Computed values

| formula | space group | system | experiment | functional | remark | result |
|---|---|---|---|---|---|---|
| BaMn₂P₂ | I4/mmm | - | - | DFT (PBEsol) | - | bulk elastic modulus 95 GPa |
| rutile MnF₂ | P4₂/mnm | r2SCAN+U relaxed structure | band gap = 9.0 eV (rutile) | G0W0 from r2SCAN | - | calculated minimum vertical gap between the valence and conduction bands 6.10 eV |
| FeSi-type OsSi | P213 | - | a = 4.729 Å (cubic) | revTPSS | - | unit-cell edge length a 4.728 angstrom |
| PbFeO(BO₃) | Pnma | - | - | revPBE+D3 | D3 may have made this false | Fe spin magnetic moment ms 3.49 Bohr magnetons |
| PbBrF | P4/nmm | - | - | HSE06, corrected for spin-orbit coupling | - | calculated band gap 3.3 eV |
| LiZnP | F-43m | on the r2SCAN structure | - | G0W0 from r2SCAN | - | calculated minimum vertical gap between the valence and conduction bands 2.65 eV |
| Mn2Al3Si3O11(OH)3 | P21/m | - | - | r2SCAN0 | - | C33 298 GPa; C44 72.6 GPa; C66 97.9 GPa |
| Ti₂GeC MAX phase | P6₃/mmc | - | - | rev-vdW-DF2 | - | C33 299 GPa; C44 122 GPa; C66 107 GPa |
| shcherbinaite (V₂O₅) | - | - | smallest direct gap = 2.3 eV (powder, diffuse reflectance) | r2SCANh | - | calculated minimum vertical gap between the valence and conduction bands 3.45 eV |
| smithsonite (ZnCO3) | R-3c | - | bulk modulus = 124 GPa (compression equation of state) | MS2 | - | bulk elastic modulus 133 GPa |
| chalcopyrite ZnGeP₂ | I-42d | - | band gap = 2.0 eV (single crystal, absorption edge and electroreflectance) | SCAN | - | calculated band gap 1.4 eV |
| Zn₃P₂S₈ | P-4n2 | geometry: r2SCAN | band gap = 3.12 eV (optical) | mBJ | - | calculated band gap 3.1 eV |
| Magnéli phase V₄O₇ | - | r2SCAN+U relaxed structure | band gap = 0.15 eV | LC-ωPBE | - | calculated band gap 7.2 eV |
| Ag | - | - | bulk modulus = 101 GPa | DFT-LDA | - | bulk elastic modulus 140 GPa |
| HfAu | P4/nmm | - | a = 3.46 Å (TiCu type (B11)) | RPBE | - | unit-cell edge length a 3.538 angstrom; lattice parameter c 6.433 angstrom |
| Au2HfAl | Fm-3m | - | - | PET-OMat (a learned potential that was trained on PBE), at its own relaxed structure and not DFT's | - | atomic volume 18 Å^3/atom |
| InVO4 | Cmcm | - | a = 5.765, b = 8.542, c = 6.592 Å (diffraction, on the paper's own axes) | MS2 | - | unit-cell edge length a 5.741 angstrom; unit cell dimension b 8.545 angstrom; lattice parameter c 6.641 angstrom |
| hcp Gd | P63/mmc | - | a = 3.634, c = 5.781 Å (α, hP2, 298 K) | optB88-vdW | - | unit-cell edge length a 3.587 angstrom; lattice parameter c 5.723 angstrom |
| Ti3SiC2 | P63/mmc | - | volume = 11.96 Å³/atom (diffraction) | revTPSS | - | atomic volume 12 Å^3/atom |
| CeSn₃ | Pm-3m | - | - | DFT (PBEsol) | - | Ce spin magnetic moment ms 0.42 Bohr magnetons |
| phenacite-type Li₂MoO₄ | - | - | a = 14.318, c = 9.576 Å (150 K, diffraction) | vdW-DF-cx | - | unit-cell edge length a 14.429 angstrom; lattice parameter c 9.636 angstrom |
| RbCuZrSe₃ | Cmcm | - | band gap = 0.95 eV (diffuse reflectance) | r2SCAN+rVV10 | - | calculated minimum vertical gap between the valence and conduction bands 0.48 eV |
| rock-salt LaP | Fm-3m | - | formation enthalpy = -72.2 kcal/mol, or -1.57 eV/atom (NaCl type) | HSE06 hybrid DFT | - | formation energy -1.8 eV/atom |
| inverse Heusler Fe₂CoSi | - | - | - | revPBE | - | atomic volume 11 Å^3/atom |